monoclinic B2Ga4N3Sb3 (space group Cm) was studied in r2SCAN, where its volume equals 17.0 Å³/atom.
monoclinic IrNi3Si4 (space group Pm) was studied in PBE, where its volume equals 12.9 Å³/atom.
Within CHGNet 0.3.0 (machine-learned potential), rhombohedral KNiO9P3 (space group R3) (under biaxial strain of +1.5% in the (11-20) plane) is found to have a volume of 15.5 Å³/atom. Measurements on unstrained KNiO9P3 (R3) find a volume of 14.58 Å³/atom (diffraction).
tetragonal Cu2LaSn2 (space group P4/nmm) was studied in PBE, where its volume equals 21.9 Å³/atom. Measurements on Cu2LaSn2 (P4/nmm) find a volume of 20.94 Å³/atom (diffraction).
Within CHGNet 0.3.0 (machine-learned potential), hexagonal C4Nb3Ta (space group P-6m2) (under biaxial strain of +1.6% in the (0001) plane) is found to have a volume of 13.7 Å³/atom.
Mo2S3Se (space group P3m1) was studied in PBE+rVV10L, where its volume equals 18.8 Å³/atom.
Within PBEsol, BaCaSi4 (space group C2221) (+0.75% biaxial strain in the (010) plane) is found to have a volume of 23.3 Å³/atom.
orthorhombic GeO4Sn (space group Cmmm) (under biaxial strain of +2% in the (001) plane) was studied in rigid-ion Morse (force field), where its volume equals 10.9 Å³/atom.